{"formula": "forsterite (Mg2SiO4)", "sg": "Pnma", "case": "at the r2SCAN geometry", "xc": "PBEsol with ACBN0's U's", "computed bandgap [eV]": 8.16, "lab value": "band gap 8.7 eV (forsterite, 300 K, normal-incidence specular reflectance)"}
{"formula": "rock-salt NaBr", "sg": "Fm-3m", "xc": "vdW-DF3-opt2", "elastic tensor component C33 [GPa]": 49.7, "elastic tensor component C44 [GPa]": 10.2, "elastic tensor component C66 [GPa]": 10.2, "lab value": "C44 10.15 GPa (NaCl type, single crystal, 298 K, adiabatic)"}
{"formula": "kieserite-type FeSO4·H2O", "xc": "vdW-DF2", "bulk modulus [GPa]": 48, "lab value": "bulk modulus 45 GPa (high-pressure diffraction)"}
{"formula": "spinel Co3S4", "xc": "r2SCAN+rVV10", "computed bandgap [eV]": 0.42}
{"formula": "LuCoC2", "sg": "Amm2", "xc": "rVV10", "net spin moment [μB/atom]": 0.00}
{"formula": "monoclinic KClO3", "sg": "P21/m", "xc": "PBE", "formation energy [eV atom⁻¹]": -0.73, "lab value": "formation enthalpy -93.5 kcal/mol, or -0.8109 eV/atom (monoclinic, 298 K)"}
{"formula": "rock-salt KCl", "sg": "Fm-3m", "xc": "HSE06", "cell volume per atom [A^3/atom]": 31.9, "lab value": "volume 31.15 Å³/atom (diffraction)"}
{"formula": "NbFeSb", "sg": "F-43m", "xc": "r2SCAN", "formation energy [eV atom⁻¹]": -0.26}
{"formula": "CeAl2", "sg": "Fd-3m", "xc": "HSEsol", "net spin moment [μB/atom]": 0.43}
{"formula": "Ruddlesden-Popper Ba3Zr2S7", "sg": "P42/mnm", "xc": "PBE+D3", "computed bandgap [eV]": 0.81, "lab value": "band gap 1.28 eV (single crystal, 295 K, photoluminescence peak)"}
{"formula": "B2 LaAg", "xc": "RPBE", "cell volume per atom [A^3/atom]": 29.3, "lab value": "volume 26.58 Å³/atom (diffraction)"}
{"formula": "Ag2VI3O11", "sg": "Pbca", "xc": "HSE06", "cell volume per atom [A^3/atom]": 15.0}